First-principles data

Task: estimate the r2SCAN+rVV10 result for As1 Ga1 Te1 Zn1 [Pmn2<sub>1</sub>].
Answer: volume per atom 25 A^3/atom

Q: What does r2SCAN+rVV10 give for Li2Tl3AgIn6Se12 [C2/m]?
A: The net magnetic moment μ is 0.0 Bohr magnetons per atom.

Q: What does r²SCAN give for Ge3 Th1 Y3 [R3c]?
A: The formation energy per atom is -0.9 eV atom⁻¹.

Task: estimate the r²SCAN result for the Ga2 Ho1 (1 0 3) surface [Imma].
Answer: surface energy 1.1 J m-2

Q: What does HSEsol give for Cs14TlAg7In6Cl42 [R-3]?
A: The volume per atom is 28 A^3/atom.

Q: What does r2SCAN+U give for NiGe(OH)6 [R-3]?
A: The B<sub>0</sub> is 97 GPa.

Q: What does r2SCAN+rVV10 give for 1T-SiTe<sub>2</sub>?
A: The interlayer slip barrier per unit area is 1.94 meV Å⁻² and the sliding energy barrier (higher value if there are two interlayer gaps) is 1.94 meV Å⁻².

Q: What does r2SCAN+rVV10 give for Ba3GeO [Im-3]?
A: The average surface energy γ<sub>avg</sub> of the Wulff particle is 0.57 J m-2, the area fraction of the dominant facet family in the Wulff shape is 98 %, the flatness of the Wulff construction is 1, the elongation of the equilibrium crystal shape is 1, the Wadell sphericity of the Wulff polyhedron is 0.91 and the formation energy of a 5 nm nanoparticle is -1.403 eV atom⁻¹.

Task: estimate the r²SCAN result for Mg8 Rh5 [Fd-3m].
Answer: crystal density 5.46 g/cc, E<sub>hull</sub> (compound itself excluded from the hull) 110 meV per atom, cohesive energy (E<sub>coh</sub>) 3.48 eV atom⁻¹ and N(E<sub>F</sub>) 0.53 per eV per atom

Q: What does r²SCAN give for the (010) surface of Ta3Fe4AlSb2 [Imm2] (no spin)?
A: The surface energy is 1.9 J m-2.

Q: What does r²SCAN give for C4 Hf5 Ti1 [C2/m]?
A: The B<sub>0</sub> is 177 GPa.

Q: What does r²SCAN give for Cu3 Mg1 [R-3m]?
A: The crystal density is 6.48 g/cc, the cohesive energy (E<sub>coh</sub>) is 3.41 eV atom⁻¹ and the N(E<sub>F</sub>) is 0.321 per eV per atom.

Task: estimate the r²SCAN result for the C3 Hf6 N5 (01-15) surface [P-3m1].
Answer: surface energy 1.5 J m-2

Q: What does r²SCAN give for Sb3 Sn1 Ti4 [P6<sub>3</sub>/mmc] (remark: the magnetic order is undecided)?
A: The net magnetic moment μ is 0.0 Bohr magnetons per atom.

Q: What does HSE06 give for Ca1 Ge1 N2 [P3m1]?
A: The computed bandgap energy is 1.1 eV.

Q: What does a search for hops corrected in HSE06 (with a learned potential, which alone relaxed some or all structures) give for Lu<sub>2</sub>Os<sub>2</sub>O<sub>7</sub> pyrochlore (ion: Cu, by: interstitial, directions: 1) (remark: here with no correction for the supercell's size)?
A: The lowest barrier to long-range interstitial Cu migration with the HSE06 hybrid functional is 2.14 eV.

Q: What does r2SCAN+rVV10 give for Ta3Te2 [I4/mmm]?
A: The crystal density is 11.86 g/cc, the cohesive energy (E<sub>coh</sub>) is 6.29 eV atom⁻¹ and the N(E<sub>F</sub>) is 0.454 per eV per atom.

Task: estimate the r²SCAN result for the Al7 As16 Cd1 Ga7 Pb1 (2 2 1) surface [C2].
Answer: surface energy 0.7 J m-2

Q: What does r2SCAN+rVV10 give for Ag1 Cu1 Mg1 Si1 Te4 [Pc]?
A: The crystal density is 5.25 g/cc and the cohesive energy (E<sub>coh</sub>) is 3.31 eV atom⁻¹.

Q: What does r²SCAN give for Ge1 La1 Pd1 [P4/nmm]?
A: The net magnetic moment μ is 0.0 Bohr magnetons per atom.

Task: estimate the r2SCAN+rVV10 result for BaBe2As2 [I4/mcm].
Answer: shear modulus G 31 GPa and Young's modulus E 76 GPa

Task: estimate the r²SCAN result for a neutral nitrogen monovacancy (V<sub>N</sub>) in N9 Sc2 Ti6 W1 [R3m] (N-rich chemical potentials).
Answer: E<sub>form</sub> 1.0 eV

Task: estimate the r²SCAN result for a neutral N vacancy in LiBaN [P42/mmc] (N-rich).
Answer: E<sub>form</sub> 1.7 eV

Q: What does r2SCAN+rVV10 give for Al2 As1 P1 [I-42d]?
A: The B<sub>0</sub> is 85 GPa.

Task: estimate the r²SCAN result for YScGa [I4/mmm].
Answer: computed bandgap energy 0.0 eV

Q: What does r²SCAN give for Cs2 Nd1 Tb1 Te4 [Pmma]?
A: The B<sub>0</sub> is 28 GPa.

Q: What does LDA give for Fe3 Ta1 [P6<sub>3</sub>/mmc] (compare: mixture)?
A: The volume V calculated within the local density approximation (LDA) is 11.51 A^3/atom, the LDA formation energy is -0.004 eV atom⁻¹ and the largest magnetic moment on any atom from DFT-LDA is 0.72 Bohr magnetons.

Q: What does PBEsol give for N6 Zr5 [R-3m]?
A: The net magnetic moment μ is 0.0 Bohr magnetons per atom.

Task: estimate the r²SCAN result for V6CN [C2].
Answer: crystal density 6.01 g/cc, cohesive energy (E<sub>coh</sub>) 5.64 eV atom⁻¹ and N(E<sub>F</sub>) 0.512 per eV per atom

Q: What does r2SCAN+rVV10 give for the (02-21) surface of Cs4Mg3GeI12 [R-3m]?
A: The surface energy is 0.2 J m-2.

Task: estimate the r2SCAN+rVV10 result for PtTe [R-3m].
Answer: volume per atom 24 A^3/atom
Experimentally, it has a volume of 22.65 Å³/atom (diffraction).

Q: What does r2SCAN+U give for Ag1 O6 V2 [P-1]?
A: The net magnetic moment μ is 0.0 Bohr magnetons per atom.